Computed values

Within r2SCAN, tetragonal Cu₂PaSi₂ (I4/mmm, tetragonal) is found to have a bulk modulus of 138 GPa.
C40 vanadium disilicide was studied in r2SCAN, where its bulk modulus equals 188 GPa. Experimentally, VSi2 (P6222) has a bulk modulus of 167.2 GPa (single crystal, Hill average of measured single-crystal elastic constants).
Within r2SCAN, monoclinic Ca₂O₆PbZr (P2₁/c, monoclinic) is found to have a bulk modulus of 147 GPa.
Within r2SCAN, rhombohedral Pt₃Te₂ (R32, rhombohedral) is found to have a bulk modulus of 118 GPa.
Within r²SCAN+rVV10, tetragonal AgAl₅S₈ (P4̄2m, tetragonal) is found to have a bulk modulus of 46 GPa.
Within r2SCAN, tetragonal InZr₈ (I4/mmm, tetragonal) is found to have a bulk modulus of 94 GPa.
Within r²SCAN+rVV10, orthorhombic Cd₆Hg₂Se₆Te₃Zn (Imm2, orthorhombic) is found to have a bulk modulus of 51 GPa.
Within r²SCAN+rVV10, Li3Zn4In2AlS10 (P1) is found to have a bulk modulus of 58 GPa.
Within r²SCAN+rVV10, rhombohedral SnS₂ (tin disulfide) (R3̄m, rhombohedral) is found to have a bulk modulus of 36 GPa. Experimentally, SnS2 (P-3m1) has a bulk modulus of 27.9 GPa.
Mg5Rh2Pt4Sn (P4/mmm) was studied in PBEsol, where its bulk modulus equals 136 GPa.
Within r2SCAN, tetragonal Al₆CdGa₃Hg₃Ir₈Pd₃ (P4mm, tetragonal) is found to have a bulk modulus of 167 GPa.
Within r²SCAN+rVV10, monoclinic H₂O₄RhTl (C2/c, monoclinic) is found to have a bulk modulus of 107 GPa.